* monoclinic Nb1 Si4 Ti1(0 1 0) slab (P2_1/m, No. 11), film thickness 5.4 Å: DFT-PBE computed bandgap energy 0.00 eV
* monoclinic Hf1 S6 Sn2 (C2/m, No. 12), two-dimensional (2D) nanosheet, N = 2 layers: HSE06@PBE computed bandgap energy 1.81 eV
* orthorhombic Al1 Ga1 Mg1 O4 (Imma, No. 74): HSE06@PBE computed bandgap energy 5.78 eV
* ordered Cd0.5Zn0.5S, film with its surfaces parallel to the (11-20) planes, slab thickness of about 8 Å, indexed in the ordered cell, S atoms nearest the surface replaced with Te: HSE06@PBE computed bandgap energy 3.12 eV
* WS2 (P63/mmc), sheet, 3 layers: HSE06@PBE computed bandgap energy 1.63 eV; vs experiment: WS2 (P63/mmc): band gap = 2.56 eV (film, 1 layer, UPS and inverse photoemission)
* monoclinic Be1 Cd4 Se2 Te3(0 1 0) slab (Cm, No. 8), film thickness 6.5 Å: HSE06@PBE computed bandgap energy 2.34 eV
* hexagonal Li5 Na1 (P-62m, No. 189): DFT (LDA) computed bandgap energy 0.00 eV
* InGaSSe (R3m), sheet, 4 layers: PBE+D3(BJ) computed bandgap energy 0.45 eV
* Ga1 In5 Se1 Te5, two-dimensional (2D) nanosheet: DFT-PBEsol computed bandgap energy 1.17 eV
* ZB gallium arsenide(1 1 0) slab, film thickness 12.2 Å: PBE0@PBE computed bandgap energy 2.09 eV; vs experiment: bulk GaAs (sphalerite, F-43m): band gap = 1.42 eV (298 K)
* In1 Sb1 Se2 Te1, two-dimensional (2D) nanosheet: DFT-r2SCAN computed bandgap energy 0.78 eV
* tetragonal ordered Ge0.75Si0.25(1 0 0) slab (P-4m2, No. 115), d_slab = 13.9 Å, hydrogen termination: HSE03 computed bandgap energy 1.33 eV
* orthorhombic Al1 As3 Ga1 In1 (C222_1, No. 20): DFT-r2SCAN computed bandgap energy 1.06 eV
* monoclinic GST(0 1 0) slab (Cm, No. 8), film thickness 6.1 Å: DFT-HSE06 computed bandgap energy 0.98 eV; vs experiment: bulk Ge2Sb2Te5 (amorphous): optical gap = 0.7 eV (optical absorption)
* half-Heusler ZrNiSn (F-43m): DFT (LDA) computed bandgap energy 0.59 eV; vs experiment: band gap = 0.45 eV (half-Heusler, single crystal, optical reflectivity with Kramers-Kronig analysis)
* chalcopyrite copper aluminum diselenide (I-42d, No. 122): HSE03 computed bandgap energy 2.06 eV; vs experiment: band gap = 2.67 eV (chalcopyrite, 298 K)
* Ga2 In4 S3 Se3, two-dimensional (2D) nanosheet: SCAN computed bandgap energy 1.83 eV
* 3R-molybdenum disulphide, two-dimensional (2D) nanosheet, N = 2 layers: HSE06@PBE computed bandgap energy 1.77 eV
* tetragonal ordered Nb0.5Ta0.5C (P4/mmm, No. 123): revPBE computed bandgap energy 0.00 eV
* trigonal Mg2 S3 Sn1(10-10) slab (P-3m1, No. 164), film thickness 13.1 Å: DFT-r2SCAN computed bandgap energy 1.38 eV
* aluminum arsenide, film with its surfaces parallel to the (110) planes, film thickness ~14 Å: PBE0@PBE computed bandgap energy 2.14 eV
* scheelite-type lead molybdate(0 0 1) slab, film thickness 15.4 Å: HSE06@PBE computed bandgap energy 4.14 eV
* orthorhombic tantala (Cmmm, No. 65): HSE06@PBE computed bandgap energy 3.98 eV; vs experiment: Ta2O5 (phase not stated): band gap = 4.0 eV
* cubic ordered Si0.5Sn0.5(1 1 0) slab (F-43m, No. 216), d_slab = 10.7 Å, hydrogen termination: PBE+D2 computed bandgap energy 0.94 eV
* monoclinic Nb2 O8 Sc1 Y1 (P2, No. 3): DFT-HSE06 computed bandgap energy 4.89 eV
* trigonal Al1 N6 Sc5 (P31m, No. 157): DFT-HSE06 computed bandgap energy 1.83 eV
* orthorhombic ordered Hf0.5Zr0.5O2(0 1 0) slab (Pmmn, No. 59), film thickness 3.6 Å: HSE03 computed bandgap energy 4.97 eV
* tetragonal Al3 As2 P1(1 0 0) slab (I-4m2, No. 119), film thickness 6.0 Å: PBEsol+D3(BJ) computed bandgap energy 0.32 eV
* orthorhombic Ag1 Br2 Cl3 Li3 Na1 (Imm2, No. 44): PBE0 computed bandgap energy 5.27 eV
* orthorhombic Nb1 O4 P1 (Pna2_1, No. 33): HSE06@PBE computed bandgap energy 3.70 eV
* monoclinic ordered InP0.6Sb0.4 (Cm, No. 8): DFT-PBEsol computed bandgap energy 0.00 eV
* Zn3SSe2 (Cmc21), (100) surface, 17.6 Å film: DFT-r2SCAN computed bandgap energy 2.48 eV